formula & space group & system & functional & remark & result & experimental value \\
\hline
RhAg12Au7Zn8 & R3m & - & r²SCAN & - & modulus of rigidity 25 GPa; Young's modulus (Y) 71 GPa & - \\
alpha-nickel(II) molybdate & - & - & HSE06 & - & theoretical minimum direct band gap 4.09 eV; bandgap calculated with spin–orbit coupling (SOC) 4.05 eV & smallest direct gap = 2.99 eV (single crystal, 295 K, optical absorption), band gap = 2.35 eV (monoclinic alpha-NiMoO4, powder, UV-Vis absorption) \\
(100) cubic caesium potassium antimonide surface & - & - & HSE06, as a correction to r2SCAN+rVV10 & - & HSE06-calculated ionization energy (IE) 1.67 eV; E_vac − E_CBM (HSE06, most stable face) -0.35 eV & CsK2Sb (Fm-3m): ionisation energy = 1.9 eV (film, photoemission threshold); CsK2Sb (Fm-3m): electron affinity = 1.1 eV \\
LiAlSi2N4 & I-4, No. 82 & - & r²SCAN & - & magnetic moment 0.00 μB/atom & - \\
(110) Na6WN4 surface & P4_2/nmc, No. 137 & - & r²SCAN & - & surface energy per unit area 0.82 J/m2 & - \\
(110) LaCoSi3 surface & I4mm, No. 107 & NM calculation & r²SCAN & - & surface energy per unit area 1.35 J/m2 & - \\
NaBi2OS2Cl & P4/nmm, No. 129 & - & r2SCAN+rVV10 & - & E_form -1.17 eV/atom & - \\
NaNi3O6 & C2/m & - & r2SCAN+U+rVV10 & - & modulus of rigidity 47 GPa; Young's modulus (Y) 117 GPa & - \\
(001) monoclinic tungstia surface & P2_1/c, No. 14 & on: cation, u: W 0 & r2SCAN+U with 0 eV on W & - & E_ads(H2O) on a metal or metalloid ion -0.99 eV; E_ads(NH3) on a metal or metalloid ion -1.29 eV; H2O adsorption energy minus NH3 adsorption energy on a metal/metalloid cation 0.30 eV & - \\
CaBe11Se12 & P-31m & - & r2SCANh & - & volume per atom 16.3 A^3/atom & - \\
tetragonal MnFeAs & P4/nmm, No. 129 & - & r²SCAN & - & volume per atom 14.6 A^3/atom & volume = 14.00 Å³/atom (diffraction) \\
BaCu2O4 & C2/m & - & r2SCAN+rVV10 & - & E_form -1.43 eV/atom & - \\
Mg2FeRu3Os2Si8 & P-1, No. 2 & - & r2SCAN+rVV10 & - & B0 190 GPa & - \\
Ti4CuAu3 & Pmm2 & - & PBEsol & - & theoretical bandgap 0.00 eV & - \\
ordered Mg0.4Zn0.6Te0.2S0.8 & R3m, No. 160 & - & HSE06 & - & theoretical minimum direct band gap 1.47 eV; bandgap calculated with spin–orbit coupling (SOC) 1.15 eV & - \\
(102) YBiTeO6 surface & P2_12_12_1, No. 19 & - & r²SCAN & - & surface energy per unit area 0.86 J/m2 & - \\
ordered K0.25Na0.75BaB6Se & C2, No. 5 & - & r²SCAN & - & B0 71 GPa & - \\
Ta8InTe & P4/nmm, No. 129 & - & r2SCAN+rVV10 & - & volume per atom 20.2 A^3/atom & - \\
RuPSe & P21/c & (100) surface & r²SCAN & - & IP 5.50 eV & - \\
Mn2FeGe3 & Cmmm, No. 65 & single phosphorus impurity atom & r²SCAN & - & dilute heat of solution of P -0.23 eV; enthalpy of dissolution per P atom at saturation 1.11 eV; P impurity relaxation volume Ω_rel -2.7 Å3; solution enthalpy difference (at saturation minus from the element) 1.35 eV & - \\
TaWBC & Cmcm, No. 63 & - & PBEsol & - & B0 349 GPa & - \\
ordered ScGa0.5Al0.5S3 & R3m, No. 160 & - & HSE06+D3 & - & theoretical minimum direct band gap 2.56 eV; bandgap calculated with spin–orbit coupling (SOC) 2.52 eV; volumetric mass density 3.09 g/cm³; energy above the convex hull of competing phases 40 meV/atom & - \\
PrCo2B2 & I4/mmm, No. 139 & - & r²SCAN & 4f levels left out & theoretical bandgap 0.00 eV & - \\
(010) ZrIrGa2 surface & Cmcm, No. 63 & - & r²SCAN & - & surface energy per unit area 1.50 J/m2 & - \\